First-principles data

- WMoS2Te2 (P-6m2), +1% uniaxial strain along [0001]: LDA lowest zone-center optical phonon frequency (negative if imaginary) 32.52 cm-1
- Ba2CoMoO6 (P4/mmm): MACE-MPA-0 (machine-learned potential) lowest zone-center optical phonon frequency (negative if imaginary) -166.0 cm-1
- Bi (P4/nmm), pressure: 1.5 GPa: LDA (remark: doubtful) lowest zone-center optical phonon frequency (negative if imaginary) 14.86 cm-1
- PbGeC2 (P-4m2), +2% uniaxial strain along [110], other dimensions held: PBE+D3 lowest zone-center optical phonon frequency (negative if imaginary) 139.1 cm-1
- WO3 (Pm-3m), -0.8% (110) biaxial strain: WC lowest zone-center optical phonon frequency (negative if imaginary) -260.6 cm-1
- Ba3Ti2SnO9 (Pmm2): MACE-MPA-0 (machine-learned potential) lowest zone-center optical phonon frequency (negative if imaginary) -198.9 cm-1
- CuBiF4 (Cmmm): RPBE (remark: doubtful: it relaxed to a cell whose proportions differ from the given one's by over 8%) lowest zone-center optical phonon frequency (negative if imaginary) -79.42 cm-1
- beta-HfNI: PBE+D3(BJ) lowest zone-center optical phonon frequency (negative if imaginary) 63.66 cm-1
- ordered Mg0.25Zn0.75O (P-4m2), +1.5% strain applied along the [110] axis: rigid-ion Morse (force field) lowest zone-center optical phonon frequency (negative if imaginary) 113.0 cm-1
- Ag3AuCu2Sn2 (Amm2): PET-OMat-S (machine-learned potential) lowest zone-center optical phonon frequency (negative if imaginary) 42.58 cm-1
- Ba3Mo2O7 (I4/mmm): vdW-DF-cx lowest zone-center optical phonon frequency (negative if imaginary) 76.06 cm-1
- HfTi2Nb2N5 (R3m): SevenNet-0 (machine-learned potential) lowest zone-center optical phonon frequency (negative if imaginary) 80.91 cm-1
- ordered Si0.5Ge2.5N4 (I-4): PET-MAD-S 1.6 (machine-learned potential) lowest zone-center optical phonon frequency (negative if imaginary) 157.8 cm-1
- MoNi (P4/mmm): PET-OMat-S (machine-learned potential) lowest zone-center optical phonon frequency (negative if imaginary) 176.2 cm-1
- RhPt2 (P-3m1): GGA-PBE lowest zone-center optical phonon frequency (negative if imaginary) 73.60 cm-1
- Fe2PtNi (P4mm): MACE-MPA-0 (machine-learned potential) lowest zone-center optical phonon frequency (negative if imaginary) 42.27 cm-1
- BiSbSe2Te (R3m), +2.4% (0001) biaxial strain: PBE+D3(BJ) lowest zone-center optical phonon frequency (negative if imaginary) 48.69 cm-1
- ordered Ta0.25Nb0.75N (Pmm2): PET-OMAD-S (machine-learned potential) lowest zone-center optical phonon frequency (negative if imaginary) 156.1 cm-1
- TaVS5 (Pm): PET-MAD-S 1.6 (machine-learned potential) lowest zone-center optical phonon frequency (negative if imaginary) 31.47 cm-1
- MoRh (R-3m), -1% (0001) biaxial strain: GGA-PBEsol lowest zone-center optical phonon frequency (negative if imaginary) 121.5 cm-1
- 2H-Si0.5Ge0.5: revPBE lowest zone-center optical phonon frequency (negative if imaginary) 72.60 cm-1
- marcasite-type OsSb2, +2% strain applied along the [100] axis: PET-OMat-S (machine-learned potential) lowest zone-center optical phonon frequency (negative if imaginary) 86.81 cm-1
- ordered Cd0.25Mg0.75S (P3m1): GGA-PBEsol lowest zone-center optical phonon frequency (negative if imaginary) 40.79 cm-1
- NaI (Fm-3m), -1.2% (001) biaxial strain: GGA-PBEsol lowest zone-center optical phonon frequency (negative if imaginary) 113.8 cm-1, one-third of the trace of the high-frequency dielectric tensor 3.518, n_∞ (orientational average) 1.876, birefringence (n_e − n_o) 0.000; vs observed: unstrained NaI (Fm-3m): electronic permittivity 2.93, refractive index 1.758 (at 750 nm)